{"formula": "Si3C2Ge", "sg": "#44", "case": "(100) face, 6.5 Å thick film", "xc": "GGA-PBE", "ionisation energy [eV]": 5.07}
{"formula": "CdZn2SSe2", "sg": "#156", "xc": "GGA-PBEsol", "atomic volume [A^3/atom]": 23.1}
{"formula": "GaTeCl", "sg": "#58", "xc": "PBE+D3(BJ)", "a-axis length [Å]": 5.822, "b-axis lattice constant [Å]": 14.22, "lattice parameter c [Å]": 4.096, "ρ_calc [g/cm3]": 4.559, "mean NN distance [Å]": 2.372, "average interlayer spacing [Å]": 7.110, "measured": "a = 5.852, b = 14.466, c = 4.082 Å (diffraction, on the paper's own axes); GaTeCl (phase not stated): density 4.17 g/cm³"}
{"formula": "ZrNbW2N4", "sg": "Pmm2", "case": "neutral N vacancy (next to 2 Nb, 3 W and 1 Zr), 32-atom cell, from the pure elements", "xc": "PET-OMat-S (machine-learned potential)", "E_form [eV]": 1.16}